Compound & Space group & Case & Theory & Work function [eV] & measured \\
\hline
IrHfGe & Pnma, no. 62 & (112) slab & DFT (r2SCAN) & 4.45 & - \\
BaInAs & Pnma & (001) surface & r2SCAN+rVV10 & 3.51 & - \\
BaAg2Sn2 & I4/mmm & (101) surface & r2SCAN+rVV10 & 2.73 & - \\
hcp Gd & P63/mmc & (20-23) surface & DFT (r2SCAN) & 3.21 & Gd (P63/mmc): work function = 3.1 eV \\
Zn2Ir3Ac & P6/mmm, no. 191 & (11-21) slab & DFT (r2SCAN) & 4.07 & - \\
Pd13Ge2 & P-1, no. 2 & (023) slab & DFT (r2SCAN) & 5.02 & - \\
W3Ti & Fm-3m, no. 225 & (221) slab & DFT (r2SCAN) & 4.18 & - \\
NaCl-type YSe & - & (100) slab & DFT (r2SCAN) & 2.74 & - \\
SbSe2 & P-3m1, no. 164 & (0001) slab & r2SCAN+rVV10 & 5.45 & - \\
Sn4SbTe3 & R-3m, no. 166 & (01-15) slab & r2SCAN+rVV10 & 4.52 & - \\
Al & - & (100) slab & DFT (r2SCAN) & 4.33 & work function = 4.41 eV (fcc, (100) face) \\
W7Ti & P4/mmm, no. 123 & (312) slab & r2SCAN+rVV10 & 4.28 & - \\